Within DFT-r2SCAN, BeCoAlO4 (space group Pnma, orthorhombic) is found to have an E_hull (compound itself excluded from the hull) of 44 meV per atom and a cohesive energy Ec of 5.84 eV per atom.
the Be4As2O(0001) surface (space group R-3, rhombohedral) was studied in r2SCAN+rVV10, where its ionisation energy equals 5.17 eV.
Within DFT-HSE06, LaAsO3 (space group P21/c, monoclinic) is found to have a computed minimum vertical gap between the valence and conduction bands of 5.00 eV, a computed band gap including spin-orbit coupling of 4.98 eV, a crystallographic density Dx of 5.72 g/cm3 and an E_hull (compound itself excluded from the hull) of -28 meV per atom.
the MnP-type PtGe(210) surface was studied in DFT-r2SCAN, where its workfunction equals 5.00 eV.
Ca5MgO6 (space group P-3m1, trigonal) was studied in DFT-r2SCAN, where its E_f equals -3.14 eV per atom.
Within DFT-r2SCAN, Cd5Sn3Ge2N10 (space group I-4, tetragonal) is found to have a volume per atom of 14.5 Å³/atom.
Gd2RhAg (space group P4/mmm, tetragonal) was studied in DFT-r2SCAN, where its E_f equals -0.52 eV per atom.
Cu2BeSiTe4 (space group Pc) was studied in DD-RSH-CAM with spin-orbit coupling, where its computed E_gap equals 1.24 eV.
Within DFT-r2SCAN, RbBaHf6N9 (space group Imm2, orthorhombic) is found to have a crystallographic density Dx of 8.54 g/cm3, an E_hull (compound itself excluded from the hull) of 44 meV per atom and a cohesive energy Ec of 6.62 eV per atom.
Sr3Hg9TeS11 (space group C2, monoclinic) was studied in r2SCAN+rVV10, where its net magnetization equals 0.00 μ_B/atom.
Within DFT-r2SCAN, Cs2Sc5Th3As4Te6 (space group R-3m, rhombohedral) is found to have a G of 29 GPa and an E of 75 GPa.
PbSnF4 (space group P4/mmm, tetragonal) was studied in a fit to the RPA's screening (on r2SCAN's bands), where its range-separation parameter equals 1.28 Å⁻¹.
Within DFT-r2SCAN, RuAsP (space group Pmn21, orthorhombic) is found to have a net magnetization of 0.00 μ_B/atom.
Within DFT-r2SCAN, the (001) surface of AcTaO4 (space group I41/a) is found to have a surface formation energy of 0.78 J m⁻².
Within HSE06, as a correction to r2SCAN+rVV10, the (11-1) surface of Ba3RuO6 (space group P21/c) (remark: from the mean of two faces 0.6 eV apart; about 0.7 eV more on a face of like energy) is found to have an ionization energy I from DFT-HSE06 of 5.21 eV and an E_vac − E_CBM (HSE06, most stable face) of 3.88 eV.
Within DFT-HSE06, Ba2SrMoO6 (space group P21/c) is found to have a computed minimum vertical gap between the valence and conduction bands of 3.69 eV.
Within r2SCAN+U, a neutral O-site vacancy in LiCrSiO4 (space group Imma, orthorhombic) (in the oxygen-rich limit) is found to have a ΔEf of 6.01 eV.
Within DFT-r2SCAN, MnFe4Co2Al (space group Pmma, orthorhombic) is found to have a crystallographic density Dx of 7.31 g/cm3, a cohesive energy Ec of 4.54 eV per atom and a Fermi-level density of states of 0.378 per eV per atom.
CeRu2P2 (space group I4/mmm, tetragonal) was studied in DFT-r2SCAN, where its G equals 102 GPa and its E equals 245 GPa.
Within DFT-r2SCAN, PbGaF7 (space group P21, monoclinic) is found to have a bulk modulus B of 34 GPa.
Within DFT-HSE06, CuBSe2 (space group P-4m2) is found to have a computed E_gap of 1.30 eV.
Ba3PtSe (space group P3m1, trigonal) was studied in r2SCAN+rVV10, where its E_f equals -1.27 eV per atom.
Within r2SCAN+rVV10, the LiBi3O3SICl(001) surface (space group P21/m, monoclinic) is found to have a surface formation energy of 0.14 J m⁻².
Within DFT-r2SCAN, Bi8Cu7S15 (space group Pm, monoclinic) is found to have a crystallographic density Dx of 6.17 g/cm3, an E_hull (compound itself excluded from the hull) of 51 meV per atom, a cohesive energy Ec of 3.30 eV per atom and a Fermi-level density of states of 0.15 per eV per atom.
Within DFT-r2SCAN, Zr11PdAu3C10 (space group P-3, trigonal) is found to have a volume per atom of 14.1 Å³/atom.
Measurements on Au (Fm-3m) find a volume of 16.96 Å³/atom (diffraction). Au (space group P63/mmc, hexagonal) (compare: elements) was studied in RPBE, where its GGA-RPBE atomic volume equals 20.70 Å³/atom and its RPBE formation energy equals 0.054 eV per atom.
MgTiPt2 (space group Fm-3m, cubic) was studied in DFT-PBEsol, where its bulk modulus B equals 173 GPa.
A Cu-on-Zn substitution in K2ZnTe2 (space group Ibam, orthorhombic) was studied in r2SCAN, against HSE06's band edges, where its donor CTL below the CB minimum equals 2.66 eV, its dopant acceptor level above the VBM equals 1.02 eV and its deepest defect level measured from the nearest band edge equals 1.02 eV.
CsNaLiGaAs2 (space group Pbcm, orthorhombic) was studied in DFT-r2SCAN, where its E_f equals -0.67 eV per atom.
Pt2GaGe (space group P21/c, monoclinic) was studied in DFT-r2SCAN, where its G equals 62 GPa and its E equals 166 GPa.
A F-on-O substitution in As2O3 (space group Pccn, orthorhombic) was studied in the study of a defect (r2SCAN+rVV10, against HSE06's band edges, with one trapped carrier's self-interaction removed), where its ΔHf of the defect at EF = E_VBM + Eg/2 in its most favorable growth limit equals 0.61 eV.
Pb2YTaO6 (space group C2/c, monoclinic) was studied in G0W0@r2SCAN (with r2SCAN's spin-orbit coupling added), where its computed minimum direct band gap (G0W0+SOC) equals 3.76 eV and its computed direct QP gap minus fundamental QP gap (G_0W_0, SOC included) equals 0.02 eV.